SevenNet-l3i5 (machine-learned potential) gives tetragonal Na₂LiSbSe₄ (space group #82) a volume of 28.1 Å³/atom.
As measured, unstrained FeS2 (Pnnm) has a volume of 13.61 Å³/atom (diffraction). r2SCAN gives marcasite FeS2 (space group Pnnm) (+1.2% uniaxial strain along [010]) a volume of 13.6 Å³/atom.
MACE-MPA-0 (machine-learned potential) gives orthorhombic ordered Mg₀.₂₅Zn₀.₇₅S₀.₅Se₀.₅ (space group #35) a volume of 22.7 Å³/atom.
HSE06 gives orthorhombic Hf₃MoC₃N (space group #38) a D(E) averaged from about 0.2 eV below to about 0.2 eV above EF of 0.249 states/eV per atom.
SG4 predicts that tetragonal CaPbTe₂ (space group #123) has a compression modulus of 44 GPa.
r2SCAN gives In3Ga3P5As (space group P3m1) (+2% uniaxial strain along [1-100]) a volume of 23.6 Å³/atom.
r2SCAN+rVV10 gives orthorhombic GeH₃BrClF (space group #62) a theoretical band gap of 2.79 eV.
vdW-DF-C09 gives TaWAl6 (space group C2/m) (remark: doubtful: it includes the strain energy of another functional's geometry) a formation energy from the elements of -0.19 eV atom⁻¹.